Computed values

PrNiO3 in R-3c by PET-OMat-S (machine-learned potential) -> atomic volume 12 Å3/atom [measured: PrNiO3 (Pnma): volume 11.12 Å³/atom (diffraction)]
Sr2MnSnO6 in No. 87, -2.4% biaxial strain in the (001) plane by HSE06 -> atomic volume 12 Å3/atom
ordered Sc0.25In0.75N in No. 215 by GFN1-xTB (tight binding) -> atomic volume 13 Å3/atom
MgY2GeO6 in No. 148 by PBEsol+U -> atomic volume 11 Å3/atom